Calculated properties

GeSi2O6 (space group C2) was studied in rev-vdW-DF2 (remark: doubtful: it includes the strain energy of another functional's geometry), where its E_form equals -2.52 eV atom⁻¹.
trigonal Ga3N2P (space group P3m1, trigonal) was studied in PET-OMat-S (machine-learned potential), where its E_form equals -0.27 eV atom⁻¹.
Within r2SCAN meta-GGA, tetragonal Cs2Ag2TiS4 (space group P42/mcm, tetragonal) (remark: doubtful: it includes the strain energy of another functional's geometry) is found to have an E_form of -1.19 eV atom⁻¹.
Within RPBE, C14 ZrMn2 (remark: doubtful) is found to have an E_form of -0.17 eV atom⁻¹. Experimentally, it has a formation enthalpy of -74.1 kJ/mol (powder, high-temperature direct synthesis calorimetry).
Within MACE-MPA-0 (machine-learned potential), cubic CuInIr4O8 (space group F-43m, cubic) is found to have an E_form of -0.70 eV atom⁻¹.
Within LAK, rhombohedral SrLa2SnO6 (space group R32, rhombohedral) (remark: doubtful: it includes the strain energy of another functional's geometry) is found to have an E_form of -2.85 eV atom⁻¹.
Within r2SCAN+rVV10, orthorhombic AgBiSeCl2 (space group Cmcm, orthorhombic) (remark: doubtful: it includes the strain energy of another functional's geometry) is found to have an E_form of -0.76 eV atom⁻¹.
Within AM05, TaCoNi2Al2 (space group Amm2) is found to have an E_form of -0.44 eV atom⁻¹.
Within DFT (PBEsol), SiGe (space group P63/mmc) is found to have an E_form of 0.29 eV atom⁻¹.
Within DFT (PBE), HfTaV4 (space group R-3m) is found to have an E_form of -0.03 eV atom⁻¹.
Within BLYP, rhombohedral CrFe3O6 (space group R3, rhombohedral) is found to have an E_form of -1.69 eV atom⁻¹.
monoclinic RhPtCo3Al10 (space group Pm, monoclinic) was studied in DFT (PBE) (remark: doubtful: it includes the strain energy of another functional's geometry), where its E_form equals -0.51 eV atom⁻¹.
tetragonal BaHf3O6 (space group P4/mmm, tetragonal) was studied in DFT (PBE) (remark: doubtful: it includes the strain energy of another functional's geometry), where its E_form equals -2.75 eV atom⁻¹.
orthorhombic GdCr10Ga3C (space group Fmm2, orthorhombic) was studied in PBE+U, where its E_form equals 0.03 eV atom⁻¹.
Within revPBE, BaSrRu2O6 (space group Amm2) (remark: doubtful: it includes the strain energy of another functional's geometry) is found to have an E_form of -1.67 eV atom⁻¹.
Within DFT-LDA, tetragonal SnZnO2 (space group P-4m2, tetragonal) is found to have an E_form of -1.34 eV atom⁻¹.